DFT results

A neutral tellurium monovacancy (site 4 of 4) in HgZn3Te4 (space group Pm, no. 6) (supercell of 32 atoms) was studied in DFT-HSE06, where its calculated max. energy gap near EF equals 1.761 eV and its calculated occupied-unoccupied gap equals 1.761 eV. Within DFT-HSE06, Te substituting for I (next to 5 Na and 1 Tl) in Na3TlI4 (space group Cmmm) (6.25% Te) is found to have a calculated max. energy gap near EF of 2.492 eV, a calculated occupied-unoccupied gap of 1.103 eV, a M_tot per cell of 1 μB and a maximum local spin moment of 0.403 μB. Experimentally, undoped Bi2O3 (P21/c) has a band gap of 2.8 eV (approximate). Ge substituting for Bi in Bi2O3 (space group Pbcn) (12.5% Ge) was studied in DFT-r2SCAN, where its calculated max. energy gap near EF equals 2.344 eV and its calculated occupied-unoccupied gap equals 0.000 eV. A neutral Al vacancy (site 3 of 5) in GaAl7N8 (space group Amm2) (48-atom cell) was studied in DFT-r2SCAN, where its calculated max. energy gap near EF equals 3.178 eV and its calculated occupied-unoccupied gap equals 0.000 eV. Within DFT (LDA), a substitutional aluminum impurity at the zinc site (next to 3 S and 1 Te) in Cd2Zn2S3Te (space group Pm, no. 6) (1 of 8 replaced) is found to have a calculated max. energy gap near EF of 0.546 eV and a calculated occupied-unoccupied gap of 0.000 eV. Ta2Cr2O11 (space group R-3m, no. 166) was studied in DFT-HSE06, where its calculated max. energy gap near EF equals 3.178 eV and its calculated occupied-unoccupied gap equals 3.178 eV. Within DFT-HSE06, a substitutional silicon impurity at the gallium site in InMn2GaO6 (space group R3, no. 146) (1 of 4 replaced) is found to have a calculated max. energy gap near EF of 0.224 eV, a calculated occupied-unoccupied gap of 0.000 eV, a M_tot per cell of 33 μB and a maximum local spin moment of 4.544 μB. Within DFT-HSE06, a substitutional tellurium impurity at the selenium site (site 2 of 2) in Cu2CdSnSSe3 (space group Cm, no. 8) (1 of 12 replaced) (remark: doubtful) is found to have a calculated max. energy gap near EF of 0.772 eV. A neutral potassium monovacancy (site 1 of 2) in K2TlSbCl6 (space group R3, no. 146) (supercell of 30 atoms) was studied in PBEsol+D3(BJ) (remark: doubtful: the moment doesn't fit the electron count, so bands are partly filled on this k-mesh), where its calculated max. energy gap near EF equals 2.087 eV and its calculated occupied-unoccupied gap equals 0.000 eV. Zn4S3Se (space group R3m, no. 160) was studied in r²SCAN+rVV10, where its calculated max. energy gap near EF equals 2.142 eV and its calculated occupied-unoccupied gap equals 2.142 eV. Within HISS, GaAl3PAs3 (space group Amm2) is found to have a calculated max. energy gap near EF of 2.309 eV and a calculated occupied-unoccupied gap of 2.309 eV. A substitutional selenium impurity at the arsenic site (next to 4 In) in In3AlAs2Sb2 (space group Pmm2, no. 25) (1 of 8 replaced) was studied in DFT-HSE06, where its calculated max. energy gap near EF equals 0.314 eV and its calculated occupied-unoccupied gap equals 0.000 eV. A substitutional barium impurity at the rubidium site in RbTlS (space group R3m, no. 160) (1 of 12 replaced) was studied in WC, where its calculated max. energy gap near EF equals 1.207 eV and its calculated occupied-unoccupied gap equals 0.202 eV. Within DFT-HSE06, a neutral hydrogen interstitial in YInAl2N4 (space group I-4, no. 82) (supercell of 40 atoms) is found to have a calculated max. energy gap near EF of 2.853 eV and a calculated occupied-unoccupied gap of 0.000 eV. Within DFT-HSE06, a substitutional bismuth impurity at the silicon site in tetragonal SiS2 (1 of 16 replaced) is found to have a calculated max. energy gap near EF of 1.838 eV, a calculated occupied-unoccupied gap of 0.786 eV, a M_tot per cell of 1 μB and a maximum local spin moment of 0.144 μB. Within DFT-HSE06, a substitutional gallium impurity at the cadmium site (site 1 of 2) in CdSbO3 (space group R3, no. 146) (1 of 8 replaced) is found to have a calculated max. energy gap near EF of 1.963 eV and a calculated occupied-unoccupied gap of 0.000 eV. A neutral tungsten antisite on the tellurium site (site 3 of 3) in W3MoS5Te3 (space group Cm, no. 8) (supercell of 24 atoms) was studied in HSE06+D3(BJ) (remark: doubtful: the moment doesn't fit the electron count, so bands are partly filled on this k-mesh), where its calculated max. energy gap near EF equals 0.301 eV, its calculated occupied-unoccupied gap equals 0.000 eV, its M_tot per cell equals 1.5 μB and its maximum local spin moment equals 0.782 μB. A neutral chromium antisite on the tin site in ZnCr2SnO6 (space group R3, no. 146) (supercell of 40 atoms) was studied in DD-RSH-CAM, where its calculated max. energy gap near EF equals 3.586 eV, its calculated occupied-unoccupied gap equals 3.586 eV, its M_tot per cell equals 26 μB and its maximum local spin moment equals 2.692 μB. A substitutional bismuth impurity at the zinc site (site 1 of 3) in HgZnTe2 (space group P1, no. 1) (1 of 6 replaced) was studied in TM, where its calculated max. energy gap near EF equals 0.589 eV and its calculated occupied-unoccupied gap equals 0.000 eV. Within DD-r²SCANH, SrSc2TiO6 (space group Pmn2_1, no. 31) is found to have a calculated max. energy gap near EF of 5.654 eV and a calculated occupied-unoccupied gap of 5.654 eV. Within DFT-HSE06, a neutral oxygen monovacancy (4-fold site) in CaH2O2 (space group P2_1/c, no. 14) (supercell of 40 atoms) is found to have a calculated max. energy gap near EF of 5.745 eV and a calculated occupied-unoccupied gap of 5.745 eV. Within DFT-HSE06, a neutral silver monovacancy in AgTaCl6 (space group R-3, no. 148) (supercell of 32 atoms) is found to have a calculated max. energy gap near EF of 2.912 eV, a calculated occupied-unoccupied gap of 0.000 eV, a M_tot per cell of 1 μB and a maximum local spin moment of 0.126 μB. Within DFT-HSE06, a substitutional iron impurity at the aluminum site (site 2 of 2) in In3AlAs4 (space group Cm, no. 8) (1 of 6 replaced) (remark: doubtful: the result may have an error that comes from the set-up or the analysis) is found to have a calculated max. energy gap near EF of 0.611 eV and a calculated occupied-unoccupied gap of 0.611 eV. A neutral S interstitial in In2SeS (space group P63mc) (48-atom cell) was studied in TM, where its calculated max. energy gap near EF equals 0.898 eV and its calculated occupied-unoccupied gap equals 0.898 eV. Within DSH, a neutral sulfur monovacancy (next to 2 Cd and 2 Zn) in CdZn3S2Te2 (space group Pm, no. 6) (supercell of 32 atoms) is found to have a calculated max. energy gap near EF of 1.872 eV and a calculated occupied-unoccupied gap of 1.872 eV. When undoped InSe (P-6m2) is measured, the band gap is 1.31 eV (4 K, near-band-edge photoluminescence peak). Within HSE06+D3(BJ), a substitutional boron impurity at the selenium site (site 2 of 2) in ε-InSe (space group P-6m2, no. 187) (1 of 16 replaced) is found to have a calculated max. energy gap near EF of 0.682 eV, a calculated occupied-unoccupied gap of 0.000 eV, a M_tot per cell of 1 μB and a maximum local spin moment of 0.244 μB. Within GW (G0W0@r²SCAN), a neutral Ge vacancy (site 1 of 3) in Ge3Si3N8 (space group Cc) (28-atom cell) is found to have a calculated max. energy gap near EF of 2.877 eV and a calculated occupied-unoccupied gap of 1.300 eV. In the lab, undoped AgAlS2 (I-42d) shows a band gap of 3.13 eV (single crystal, room-temperature gap). Within HSE12, Te substituting for S (4-fold site) in AgAlS2 (space group P3m1) (12.5% Te) is found to have a calculated max. energy gap near EF of 2.313 eV and a calculated occupied-unoccupied gap of 2.313 eV. Within DFT-HSE06, a substitutional silicon impurity at the gallium site (next to 1 Ga, 1 S and 2 Te) in a sheet of Ga2TeS (1 of 16 replaced) is found to have a calculated max. energy gap near EF of 1.974 eV and a calculated occupied-unoccupied gap of 0.000 eV. Experimentally, SiC (R3m) has a band gap of 2.85 eV (21R, 4 K). 21R-SiC (space group R3m) was studied in GFN1-xTB (tight binding), where its calculated max. energy gap near EF equals 2.195 eV and its calculated occupied-unoccupied gap equals 2.195 eV. A neutral S vacancy (site 3 of 3) in Mo2S3Te (space group Pmc21) (24-atom cell) was studied in DD-RSH-CAM, where its calculated max. energy gap near EF equals 0.612 eV and its calculated occupied-unoccupied gap equals 0.612 eV. Measurements on undoped Sb2Te3 (tetradymite, R-3m) find a band gap of 0.3 eV (298 K). Within optB88-vdW, Se substituting for Sb in rhombohedral Sb2Te3 (space group R-3m) (1 in 14) is found to have a calculated max. energy gap near EF of 0.418 eV and a calculated occupied-unoccupied gap of 0.000 eV.